With r²SCANh, we obtain for Cd2GeO4 [C2/m] (in the Cd2SnO4 lattice) a computed smallest direct gap of 1.353 eV.

With WC, we obtain for Au4ZnGe2 [P4/mmm] a density of states within about 0.2 eV of the Fermi level of 0.228 states/eV per atom.

Calculations on SrCuSn [P6_3/mmc] with BEEF-vdW yield a density of states within about 0.2 eV of the Fermi level of 0.952 states/eV per atom.

With r²SCAN+D4, we obtain for LaCuO [P4/nmm] a volume of 19.7 Å³/atom.

Calculations on PdNiSi2 [P4/mmm] (on the lattice of PdNiGa2) with LDA yield a density of states within about 0.2 eV of the Fermi level of 0.418 states/eV per atom and a mean Fermi velocity of 6.461 10⁵ m/s.

With HSE06, we obtain for In2Ga4P3As3 [P3m1] a mean electron effective mass of 0.08 m_e.

With r2SCAN, we obtain for TaPt2Cu [Pmmm] a lowest optical phonon at the zone centre (negative if imaginary) of 101.7 cm⁻¹.

Calculations on LaAuZn2Si [Imm2] with PBEsol yield a density of states within about 0.2 eV of the Fermi level of 0.355 states/eV per atom, a shear modulus (Hill average) of 49.34 GPa, a Young's modulus (Hill average) of 127.4 GPa, a Drude plasma energy (mean over directions) of 4.809 eV, a resistivity times mean free path, ρλ (mean over directions) of 15.27 10⁻¹⁶ Ω m² and a Poisson's ratio (Hill average) of 0.291.

Calculations on LiCd2GaS4 [I-42m] with PBEsol yield an elastic constant C13 of 45.79 GPa, an elastic constant C33 of 66.08 GPa, an elastic constant C44 of 29.23 GPa, a Poisson's ratio (Hill average) of 0.336, a longitudinal speed of sound in a polycrystal of 4.391 km/s and a transverse speed of sound in a polycrystal of 2.185 km/s.

With PBEsol, we obtain for CuNi2AuN [P4/mmm] (remark: without LO-TO splitting) a highest zone-center phonon frequency of 576 cm-1.

With PBEsol, we obtain for GaAl2Bi3 [Imm2] a lowest optical phonon at the zone centre (negative if imaginary) of 37.43 cm⁻¹, a mean lattice thermal conductivity at 300 K of 13.26 W/(m K) and a mean lattice thermal conductivity at 300 K with a single isotope of each element of 13.29 W/(m K).

With N12, we obtain for Na2TlInBr4 [P2/m] (remark: doubtful) a mean electron effective mass of 0.59 m_e.

With rVV10, we obtain for Mg2Sc2S2Se3 [P-3m1] a volume of 25.0 Å³/atom.

With r2SCAN, we obtain for LuGdO4 [Cm] a formation energy of -3.20 eV/atom.

With PET-OMat-S (machine-learned potential), we obtain for Mg3Au4Sn [Im-3m] a longitudinal speed of sound in a polycrystal of 3.254 km/s, a transverse speed of sound in a polycrystal of 1.539 km/s and an elastic Debye temperature of 193.2 K.

Calculations on Cu4Hg2SiGeS8 [Pm] with PBEsol yield a lowest optical phonon at the zone centre (negative if imaginary) of 32.94 cm⁻¹.

With TM, we obtain for MoRuAl [I4mm] a formation energy of -0.37 eV/atom.

Calculations on MgGeN2 [R3m] with r2SCAN yield a volume of 11.9 Å³/atom.

Calculations on ordered InP0.25As0.5Sb0.25 [I-4] with mTASK yield a mean electron effective mass of 0.04 m_e.

Calculations on CoNiHg2 [P4/mmm] with PET-OMat-S (machine-learned potential) (remark: not the ground state) yield a bulk modulus of 116 GPa.

With PBEsol, we obtain for BaCu2SiS4 [I-42m] a hole mass (harmonic mean over directions) of 0.787 m_e, a shear modulus (Hill average) of 19.31 GPa, a Young's modulus (Hill average) of 52.92 GPa, an elastic constant C11 of 101.4 GPa and an elastic constant C12 of 79.85 GPa.

Calculations on ordered In0.6Al0.4P0.2Sb0.8 [R3m] ((0001) in-plane biaxial strain of +2%) with GAM yield an energy relative to the unstrained cell of 6.620 meV/atom and a mean in-plane stress, positive in tension of 1.618 GPa.

Calculations on Sn4S2SeTe [P4mm] with LDA yield a volume of 25.9 Å³/atom.

Experimentally, ZrN (Fm-3m) has a plasma energy of 8.08 eV (film, Drude-Lorentz fit to a published dielectric function). Calculations on B1 ZrN with PBEsol yield a density of states within about 0.2 eV of the Fermi level of 0.325 states/eV per atom, a mean Fermi velocity of 10.39 10⁵ m/s, a Drude plasma energy (mean over directions) of 8.922 eV and a resistivity times mean free path, ρλ (mean over directions) of 6.580 10⁻¹⁶ Ω m².